With DFT (LDA), we obtain for Ge2Si [Pmn21] (uniaxial [001] strain of -1.5%) a lattice constant a of 3.939 Å, a lattice constant b of 11.83 Å, a lattice constant c of 5.448 Å, a density of 4.537 g/cm³, a mean distance to the nearest neighbour of 2.384 Å and a shortest distance from Ge to its first shell of neighbours of 2.374 Å.
Calculations on Pb3SnSeTe3 [P4/mmm] with PET-OMAD-S (machine-learned potential) yield a volume of 31.7 Å³/atom.
Calculations on NaP2BiSe6 [P21] with PBE+D3(BJ) yield a calculated band gap of 1.69 eV.
With RPBE, we obtain for CuZn2O3 [Cm] (remark: doubtful) an energy of formation of -0.97 eV/atom.
With PET-OMat-S (machine-learned potential), we obtain for Mo3Te [Fm-3m] a lowest optical phonon at the zone centre (negative if imaginary) of -72.76 cm⁻¹.
With DFT-r2SCAN, we obtain for novgorodovaite (CaCH2O3Cl) (biaxially strained by -1.5% in the (001) plane, cell otherwise fixed) (remark: doubtful) a mean electron mass of 3.09 m_e.
With PET-OMAD-S (machine-learned potential), we obtain for lutetium lanthanum ruthenium silicide (LuLaRu6Si4) [P6/mmm] a volume of 15.9 Å³/atom.
With DFT-PBE, we obtain for WMo intermetallic [Cmmm] (-1.5% biaxial strain parallel to (001)) a volume of 15.7 Å³/atom.
With GFN1-xTB (tight binding), we obtain for CSi5N8 [R-3m] an elastic constant C11 of 416.5 GPa, an elastic constant C12 of 249.1 GPa, an elastic constant C13 of 123.0 GPa, an elastic constant C33 of 566.7 GPa and an elastic constant C44 of -404.9 GPa.
Calculations on cadmium mercury sulfide (CdHgS2) [R3m] with PBE0@PBE yield a calculated band gap of 1.66 eV.
Calculations on tungsten nitride (W2N) [P-31m] (+1% biaxial strain parallel to (0001)) with DFT-PBEsol yield a density of states within about 0.2 eV of the Fermi level of 0.476 states/eV per atom.
With DFT-PBEsol, we obtain for tin silicide (SnSi3) [R3m] (+0.75% biaxial strain parallel to (0001)) a volume of 23.6 Å³/atom.
When ZrTiO4 (alloy, Pbcn) is measured, the band gap is 3.65 eV (diffuse reflectance at room temperature). With DFT-PBE, we obtain for zirconium titanium oxide (ZrTiO4) [P-4m2] a calculated band gap of 2.43 eV.
With SCAN, we obtain for ruthenium cobalt nickel germanide (RuCoNiGe6) [P3m1] (keeping the RuCoNiSi6 lattice) a density of states within about 0.2 eV of the Fermi level of 0.325 states/eV per atom.
Experiment gives HgS (phase not stated) a formation enthalpy of -13.9 kcal/mol, or -0.301 eV/atom (298 K). Calculations on HgS [P63mc] (started as P63mc (form 1)) with DFT (LDA) yield an energy of formation of -0.45 eV/atom.
With DFT-PBEsol, we obtain for cubic SrTiO3 [Pm-3m] (-2.4% uniaxial strain along [110]) an energy relative to the unstrained cell of 6.557 meV/atom and a uniaxial stress, positive in tension of -7.225 GPa.
Calculations on strontium aluminum titanium oxide (SrAl2TiO6) [P4/mmm] with DFT-PBE yield a hole mass (harmonic mean over directions) of 0.633 m_e.
Calculations on hexagonal WSi2 (-3.6% biaxial strain parallel to (0001)) with optB88-vdW yield a calculated smallest direct gap of 0.644 eV.
With DFT-PBEsol, we obtain for CsCdP3O6 [R3] a volume of 17.3 Å³/atom.
Calculations on niobium zirconium nitride (NbZr3N4) [Cmmm] with LAK yield a volume of 12.0 Å³/atom.
With PBE+D3(BJ), we obtain for hafnium zirconium vanadium selenide (Hf2ZrVSe8) [P-3m1] (-2% biaxial strain parallel to (0001)) a volume of 22.2 Å³/atom.
Calculations on SrCr2Si2O8 [P-3c1] with PBE+U yield a volume of 15.1 Å³/atom.
With DFT-PBE, we obtain for Cs4BiTaCl12 [R-3m] (remark: doubtful) a lattice constant c of 38.37 Å.
With DFT-PBEsol, we obtain for titanium arsenide (TiAs) [Fm-3m] a density of states within about 0.2 eV of the Fermi level of 0.732 states/eV per atom, a mean Fermi velocity of 4.590 10⁵ m/s and an energy relative to the P63/mmc structure of 103.4 meV/atom.
With SevenNet-l3i5+D3(BJ) (machine-learned potential), we obtain for Ga2SiO5 [Pnnm] a bulk modulus of 128 GPa.
Calculations on rubidium potassium mercury oxide (RbKHgO2) [I4mm] (+2.4% strain along [001], no Poisson relaxation) with PET-OMAD-S+D3(BJ) (machine-learned potential) yield an energy relative to the unstrained cell of 3.274 meV/atom and a uniaxial stress, positive in tension of 1.922 GPa.
Calculations on Mo2Se3Te [P3m1] (P3m1 ordering, 24% unlike pairs) with PET-OMat-S+D3(BJ) (machine-learned potential) yield an energy relative to the P3m1 order with 6% unlike pairs of -0.203 meV/atom.
With DFT-PBEsol, we obtain for NaLiGa2Se4 [C2221] a mean electron mass of 0.24 m_e.
Calculations on Ni3SO6 [R3] (+0.75% biaxial strain parallel to (0001)) with DFT-PBE (remark: not the ground state) yield a volume of 9.6 Å³/atom.
Calculations on vanadium iron antimonide (VFeSb) [F-43m] with MACE-MPA-0+D3(BJ) (machine-learned potential) yield an energy of formation of -0.16 eV/atom.
Calculations on Mg4Se3S [Pm-3m] (sheared by +2.4% between the [001] and [110] axes) with DFT-PBE yield a lowest optical phonon at the zone centre (negative if imaginary) of 79.53 cm⁻¹, a mean electronic relative permittivity of 6.251 and a long-wavelength refractive index (mean over directions) of 2.500.
With PBE+D3(BJ), we obtain for Ga2STe2 [R3m] a volume of 23.6 Å³/atom.